Simulation summary

When MgGeO3 (Pbca) is measured, the optical gap is 5.68 eV (polycrystal, 295 K, diffuse reflectance). Calculations on post-perovskite magnesium metagermanate with PBE0@PBE yield a calculated Eg of 5.2 eV.

Calculations on TiHf2ZrS8 (space group No. 21) (+2% uniaxial strain along [001]) with DFT-LDA yield a calculated Eg of 0.0 eV.

Calculations on a 2D form of aluminum nitride with DFT (PBEsol) yield a calculated Eg of 3.4 eV.

With DFT (PBEsol), we obtain for IrNi3Si4 (space group Pm) (+0.75% biaxial strain in the (010) plane) a calculated Eg of 0.0 eV.

With rSCAN, we obtain for InGaAlSb3 (space group P3m1) a calculated Eg of 0.2 eV.

With HSEsol, we obtain for a 2D form of bismuth sulfobromide (-1.5% biaxial strain in its plane) (remark: doubtful: the k-points may have missed a band edge, or a crossing of bands) a calculated Eg of 2.5 eV.

With hybrid DFT (HSE06), we obtain for In3AlN4 (space group No. 8) a calculated Eg of 1.4 eV.

As measured, GaP0.5As0.5 (alloy, F-43m) has a band gap of 2.05 eV. Calculations on Ga2PAs (space group No. 156) (P3m1 order with 33% unlike pairs) with PBEsol+SOC yield a calculated Eg of 0.9 eV.

With DFT (PBEsol), we obtain for Nb3Mo3CuAl (space group R3) (+2.4% shear strain between [11-20] and [0001]) a calculated Eg of 0.0 eV.

When AgGaTe2 (I-42d) is measured, the band gap is 1.32 eV (chalcopyrite, 300 K). With DFT (PBE), we obtain for chalcopyrite silver gallium telluride (remark: doubtful) a calculated Eg of 0.2 eV.

When AlGaO3 (alloy, R-3c) is measured, the band gap is 6.45 eV (film, XPS energy-loss onset). Calculations on AlGaO3 (space group No. 161) with DFT (PBE) yield a calculated Eg of 3.6 eV.

With hybrid DFT (HSE06), we obtain for GaInAl2O6 (space group No. 164) a calculated Eg of 4.4 eV.

With DFT (r2SCAN), we obtain for Mo2WNbS8 (space group No. 8) (at 4.5 GPa) a calculated Eg of 0.0 eV.

In the lab, BaTiO3 (perovskite, P4mm) shows a band gap of 3.3 eV (approximate). With hybrid DFT (HSE06), we obtain for hexagonal barium titanate a calculated Eg of 3.3 eV.

As measured, unstrained Ga0.25Al0.75As (alloy, F-43m) has a band gap of 2.0 eV (300 K, indirect, Schottky barrier photoresponse). Calculations on GaAl3As4 (space group No. 215) (-2.25% biaxial strain in the (111) plane) with hybrid DFT (HSE06) yield a calculated Eg of 1.8 eV.

In the lab, InN (P63mc) at ambient pressure shows a band gap of 0.7 eV (300 K, direct). Calculations on indium nitride (at 3 GPa) with HSE03 yield a calculated Eg of 0.5 eV.

Calculations on tetragonal CsO2 (space group I4/mmm) (-3.6% biaxial strain in the (001) plane) with DFT-LDA yield a calculated Eg of 0.0 eV.

Experimentally, InP (P63mc) has a band gap of 1.42 eV (nanostructure, 300 K, photoluminescence). Calculations on wurtzite indium phosphide (+2% uniaxial strain along [0001]) with DFT (r2SCAN) yield a calculated Eg of 0.9 eV.

Calculations on lithium orthoantimonate (space group No. 31) with TPSS yield a calculated Eg of 2.9 eV.

With hybrid DFT (HSE06), we obtain for AlGaPSb (space group No. 25) (remark: doubtful: the step to a band edge, which was taken from another method's bands, may not hold here) a calculated Eg of 1.0 eV.

Calculations on Li6NBr3 (space group I4/m) with DFT (r2SCAN) yield a calculated Eg of 2.8 eV.

Calculations on Sr3Ti2ZrO9 (space group P4/mmm) with DFT (r2SCAN) yield a calculated Eg of 2.1 eV.

In the lab, Al0.75Ga0.25N (alloy, wurtzite, P63mc) shows a band gap of 5.25 eV (film, 300 K, deep-UV photoluminescence). With HSE06+D3(BJ)-ATM, we obtain for Al3GaN4 (space group No. 6) (+2.4% shear strain between [100] and [010]) a calculated Eg of 4.9 eV.

Experiment gives unstrained Ga2O3 (α, corundum, R-3c) a band gap of 5.1 eV. Calculations on α-Ga2O3 (space group R-3c) (+2% uniaxial strain along [0001]) with AM05 yield a calculated Eg of 2.7 eV.

Calculations on Nb2W2SeTe7 (space group No. 156) with vdW-DF2 yield a calculated Eg of 0.0 eV.

Calculations on AlIn3Sc2N6 (space group No. 47) with PBE0 yield a calculated Eg of 2.6 eV.

Calculations on NbTiLaKO6 (space group No. 216) with LDA (VWN) yield a calculated Eg of 0.0 eV.

Calculations on Nb2Hf3N5 (space group No. 166) with DFT (PBE) yield a calculated Eg of 0.0 eV.

Calculations on In7Sb5As2 (space group No. 160) with DFT (PBEsol) yield a calculated Eg of 0.0 eV.

Calculations on a 2D form of Sn2Ge2SSe3 (-0.5% biaxial strain in its plane) with rev-vdW-DF2 yield a calculated Eg of 0.8 eV.

In experiments on unstrained InGaZnO4 (R-3m), the band gap is 3.5 eV (single crystal). With DFT (PBE), we obtain for InGaZnO4 (space group R3m) (+2.4% biaxial strain in the (0001) plane) a calculated Eg of 1.2 eV.

With rSCAN, we obtain for VHf2CN2 (space group No. 44) (-3% biaxial strain in the (010) plane) (remark: not the ground state; doubtful) a calculated Eg of 0.0 eV.